First-principles data

Mg3GaN [#221]
functional: WC
cell volume per atom: 15.9 Å³/atom

BaScZn4 [#47]
functional: PET-OMat-S (machine-learned potential)
remark: without LO-TO splitting
maximum zone-center phonon frequency (no LO-TO splitting): 205 1/cm

Cd2SnPbGe2P2As2 [P1], -0.8% biaxial strain in the (100) plane
functional: r2SCAN
cell length a: 6.397 Å
unit-cell edge length b: 6.498 Å
c-axis length: 6.598 Å
crystal density: 6.207 g cm⁻³
mean NN distance: 2.518 Å
shortest P–neighbor distance in the first coordination shell: 2.421 Å

Sr2Ag [#58], under 4 GPa
functional: r2SCAN+SOC
D(E) averaged from about 0.2 eV below to about 0.2 eV above EF: 0.703 states/eV per atom

tetradymite-type Sb2SeTe2, +6.75% [1-100]/[0001] shear strain
functional: GW (G0W0@HSE06)
calculated band gap Eg: 0.35 eV
lab value: unstrained Sb2SeTe2 (R-3m): band gap 0.34 eV (296 K, optical transmission)

SrCaNBr [#166]
functional: LDA
B0: 63 GPa

TaPt [#51]
functional: PBEsol
D(E) averaged from about 0.2 eV below to about 0.2 eV above EF: 0.783 states/eV per atom
average Fermi velocity: 4.033 10⁵ m/s
Hill-averaged shear modulus GH: 121.0 GPa
Hill Young's modulus EH: 315.7 GPa
Drude plasma energy ħω_p averaged over directions: 5.403 eV
ρ0λ averaged over transport directions: 9.172 10⁻¹⁶ Ω m²

MgTlO6I [P312]
functional: PBEsol
remark: without LO-TO splitting
maximum zone-center phonon frequency (no LO-TO splitting): 677 1/cm

CuAl3 [#164]
functional: PBEsol
D(E) averaged from about 0.2 eV below to about 0.2 eV above EF: 0.306 states/eV per atom
average Fermi velocity: 10.85 10⁵ m/s
Drude plasma energy ħω_p averaged over directions: 9.179 eV
basal-plane Drude plasma energy ħω_p: 8.908 eV
unscreened plasma frequency along c: 9.698 eV
ρ0λ averaged over transport directions: 7.352 10⁻¹⁶ Ω m²

Pt2CuGa [Fm-3m]
functional: HSE06
cell volume per atom: 14.0 Å³/atom

ordered Rb0.5K0.5CaSb [#99]
functional: PBEsol
calculated lowest direct bandgap: 1.601 eV

ordered Ga0.2Al0.8As0.8Sb0.2 [#119]
functional: PBEsol
aggregate shear-wave velocity VS: 2.996 km/s
θD from elastic constants: 344.0 K